Simulation summary

At the r2SCAN level, SnPbO2 [No. 160] (biaxial ε∥ = +1.5%, (0001) plane) shows a calculated smallest direct gap of 1.701 eV.

According to PW91, B1 InN (biaxial ε∥ = +1.6%, (001) plane) (remark: doubtful) has a density of states within about 0.2 eV of the Fermi level of 0.022 states/eV per atom.

According to PBEsol, Al2LuLaO6 [No. 121] (biaxial ε∥ = +1%, (001) plane) has a hole mass (harmonic mean over directions) of 1.062 m_e, an energy relative to the unstrained cell of 1.947 meV/atom and a mean in-plane stress, positive in tension of 3.261 GPa.

At the PET-OMat-S (machine-learned potential) level, MgCd2Zn2S5 [R3m] shows a volume of 23.1 Å³ per atom.

According to PBE, a sheet of Hf3S4Se2 (-1.5% biaxial strain in its plane) has an electron affinity of 5.09 eV.

As measured, unstrained Fe0.5Pd0.5 (alloy, Fm-3m) has a saturation moment per atom of 1.586 μB. At the PBE level, FePd [No. 123] (using the NiFe cell parameters) shows a magnetic moment of 1.50 μB per atom.

As measured, Pd (Fm-3m) has a density of 12.02 g/cm³ (at STP) and a = 3.882 Å (fcc, 293 K). At the PBEsol level, fcc Pd shows a density of 12.10 g/cm³, a mean distance to the nearest neighbour of 2.744 Å, a lattice constant a of 3.881 Å and a shortest distance from Pd to another atom of 2.744 Å.

At the rev-vdW-DF2 level, ordered Sc0.5Al0.25In0.25N [No. 74] (Imma-ordered, unlike-pair fraction 62%) (remark: doubtful: it includes the strain energy of another functional's geometry) shows an energy relative to the P2/m order of 19.30 meV/atom.